DFT results

We ran r2SCAN meta-GGA on orthorhombic MnFe3Co3 (Fmm2) and found that its volume is 12 Å³ per atom.
When CuAuSn8 (C222) is calculated with DFT (PBEsol), the volume is 24 Å³ per atom.
We ran PET-OMAD-S (machine-learned potential) on orthorhombic PbZn2Se2Te (Immm) and found that its volume is 24 Å³ per atom.
When orthorhombic ordered Mg0.25Zn0.75S0.5Se0.5 (Pmm2) is calculated with HSE06 hybrid DFT, the volume is 22 Å³ per atom.
When CSe2 (P42/mnm) (at 2 GPa, started as P42/mnm) is calculated with PET-MAD-S 1.6+D3(BJ) (machine-learned potential), the volume is 25 Å³ per atom.
We ran DFT (PBEsol) on orthorhombic Re5Ag3 (Cmm2) and found that its volume is 15 Å³ per atom.
We ran LAK on cubic Fr2TeCl6 (Fm-3m) (+2.4% biaxial strain in the (110) plane) and found that its volume is 34 Å³ per atom.
When hexagonal IrSb (P6_3mc) is calculated with r2SCAN meta-GGA, the volume is 25 Å³ per atom.
We ran DFT-LDA on D022 NbPd3 (I4/mmm) and found that its volume is 15 Å³ per atom. In the lab, it shows a volume of 15.01 Å³/atom (diffraction).
When trigonal Zr2Hf2PtSe10 (P3m1) is calculated with rev-vdW-DF2, the volume is 24 Å³ per atom.
When tetragonal AgCuCdSiSe4 (I-4) is calculated with PBE0, the volume is 24 Å³ per atom.
When rhombohedral In6WO12 (R-3) is calculated with r2SCAN meta-GGA, the volume is 12 Å³ per atom. In experiments on it, the volume is 12.19 Å³/atom (diffraction).
We ran DFT-LDA on monoclinic SnMoSe4 (Cm) and found that its volume is 22 Å³ per atom.
When tetragonal Mg2SnS4 (I-42m) (+1.2% biaxial strain in the (100) plane) is calculated with SevenNet-0 (machine-learned potential), the volume is 26 Å³ per atom.
When monoclinic Sr2LuInTe4 (P2/m) (at 1 GPa) is calculated with PET-MAD-S 1.6 (machine-learned potential), the volume is 34 Å³ per atom.
When InAu2Sb (P4/mmm) is calculated with r2SCAN-L, the volume is 24 Å³ per atom.
We ran rev-vdW-DF2 on trigonal HfZrWSe6 (P312) and found that its volume is 23 Å³ per atom.
When tetragonal BaYSe2Cl (P4/mmm) is calculated with PET-MAD-S 1.6+D3(BJ) (machine-learned potential), the volume is 31 Å³ per atom.
We ran PET-OMat-S (machine-learned potential) on tetragonal Sc3Cd2In (P4/mmm) (-1.2% biaxial strain in the (100) plane) and found that its volume is 22 Å³ per atom.
When tetragonal LaCr2Si2 (I4/mmm) (-0.8% uniaxial strain along [110]) is calculated with DFT (PBEsol), the volume is 17 Å³ per atom.
We ran MACE-MPA-0 (machine-learned potential) on trigonal Fe3Co3Cu4 (P3m1) and found that its volume is 12 Å³ per atom.
We ran MACE-MPA-0 (machine-learned potential) on monoclinic Ti3Al7 (C2/m) and found that its volume is 16 Å³ per atom.
When trigonal Sn3Zr2SSe9 (P3m1) (+1.5% uniaxial strain along [11-20]) is calculated with PET-MAD-S 1.6+D3(BJ) (machine-learned potential), the volume is 26 Å³ per atom.
When Cu2SiSe3 (Cc) (+2.25% biaxial strain in the (010) plane) is calculated with r2SCAN meta-GGA, the volume is 21 Å³ per atom.